formula & space group & case & functional & remark & result & expt. \\
\hline
Hg$_2$Zn$_2$SSe$_3$ & P3m1, trigonal & +0.8% equibiaxial strain in (0001) & DFT-PBEsol & - & theoretical band-gap energy 0.00 eV & - \\
BaAsP$_2$ & P$\bar{1}$, triclinic & - & DFT-HSE06 & - & theoretical band-gap energy 1.12 eV & - \\
NiRu$_2$W$_3$ & P4/mmm, tetragonal & - & DFT-r2SCAN & - & ρ 15.81 g/cm^3; mean nearest-neighbour distance 2.692 Å; a 2.744 Å; lattice parameter c 11.33 Å; mean bond length between the Ru site and its 12 nearest neighbours 2.736 Å & - \\
La$_2$SiBr$_2$ & R$\bar{3}$m, rhombohedral & - & rVV10 & doubtful & reciprocal of the direction-averaged inverse hole effective mass 0.854 m0 & - \\
Ru$_3$WNb$_2$Ti$_2$ & P4mm, tetragonal & ordered, space group P4mm, 33% unlike pairs & MS-PBEl & doubtful: it includes the strain energy of another functional's geometry & total energy minus that of the P4mm configuration in which 17% of pairs are unlike -11.40 meV/atom & - \\
Li2ThBi2 & P-3m1 & at 1 GPa & SevenNet-0 (machine-learned potential) & - & V/N 28.3 Å³ per atom & - \\
C$_{13}$H$_{10}$N$_4$O$_5$ & C2, monoclinic & +3% equibiaxial strain in (010) & HSE06+D3 & - & theoretical band-gap energy 3.01 eV & - \\
alpha-V$_2$Mg$_2$O$_7$ & P2$_1$/c, monoclinic & uniaxial strain ε = -1% along [010] & DFT-HSE06 & - & theoretical band-gap energy 4.92 eV & - \\
CrGaB2O6 & R-3 & spins parallel & DFT-HSE06 & - & theoretical band-gap energy 5.09 eV & - \\
CrPt3 & I4/mmm & spins up-down-up-down & TM & - & net spin moment 0.00 μ_B/atom & Cr0.25Pt0.75 (Pm-3m): saturation moment per atom = 0.63 μB (spontaneous magnetization) \\
HfBa$_2$O$_4$ & I4/mmm, tetragonal & - & DFT-r2SCAN & - & theoretical smallest valence-to-conduction band gap at the same k-point 4.037 eV & - \\
AlGa$_3$P$_2$As$_2$ & Fmm2, orthorhombic & - & MS2 & - & V/N 21.8 Å³ per atom & - \\
Ni$_9$Co$_2$Mn & P4/mmm, tetragonal & - & MEAM (force field) & - & elastic tensor component C$_{44}$ 116.1 GPa; Hill-averaged Poisson ratio 0.303; polycrystalline longitudinal elastic wave velocity v$_l$ 5.891 km/s; shear sound speed (polycrystalline) 3.133 km/s; Debye temperature Θ$_D$ from the average sound velocity 467.4 K & - \\
AlFeGe & Pnma, orthorhombic & - & r2SCAN+SOC & - & net spin moment 0.33 μ_B/atom & - \\
PdS2 & Pnnm & - & DFT-r2SCAN & - & D(E) averaged from about 0.2 eV below to about 0.2 eV above E$_F$ 0.522 states/eV per atom & - \\
Cu$_3$Ni$_3$Sc$_2$ & R32, rhombohedral & - & AM05 & - & V/N 13.1 Å³ per atom & - \\
AgV$_7$ & I4/mmm, tetragonal & - & MACE-MPA-0 (machine-learned potential) & - & E$_{form}$ 0.15 eV atom⁻¹ & - \\
PdSiS & Pca2$_1$, orthorhombic & - & DFT-HSE06 & - & theoretical band-gap energy 0.93 eV & - \\
Al$_8$N$_2$P$_4$SbAs & Amm2, orthorhombic & uniaxial strain ε = -1.5% along [001] & DFT-HSE06 & - & theoretical band-gap energy 0.00 eV & - \\
CsCl-type GaRu & - & +0.75% equibiaxial strain in (001) & optB88-vdW & - & D(E) averaged from about 0.2 eV below to about 0.2 eV above E$_F$ 0.965 states/eV per atom; average v$_F$ 4.570 10⁵ m/s; total energy per atom referenced to zero strain 1.412 meV/atom; average of the two in-plane principal stresses (tension taken as positive) 2.018 GPa & - \\
Hg$_2$GeTe$_4$ & I$\bar{4}$, tetragonal & -3% equibiaxial strain in (100) & DFT-PBEsol & - & total energy per atom referenced to zero strain 7.862 meV/atom; average of the two in-plane principal stresses (tension taken as positive) -1.377 GPa & - \\
Zr$_3$HfSb$_2$P$_2$ & P3m1, trigonal & -1.5% equibiaxial strain in (10$\bar{1}$0) & PET-OMAD-S (machine-learned potential) & - & total energy per atom referenced to zero strain 5.832 meV/atom; average of the two in-plane principal stresses (tension taken as positive) -3.027 GPa & - \\
ZrCr$_4$Se$_8$ & P$\bar{3}$m1, trigonal & with the lattice vectors of Cr$_4$TiSe$_8$ & DFT-HSE06 & - & theoretical band-gap energy 0.00 eV & - \\
Y2Pd2In & P4/mbm & on the lattice of Np2Pd2In & DFT-HSE06 & - & D(E) averaged from about 0.2 eV below to about 0.2 eV above E$_F$ 0.424 states/eV per atom & - \\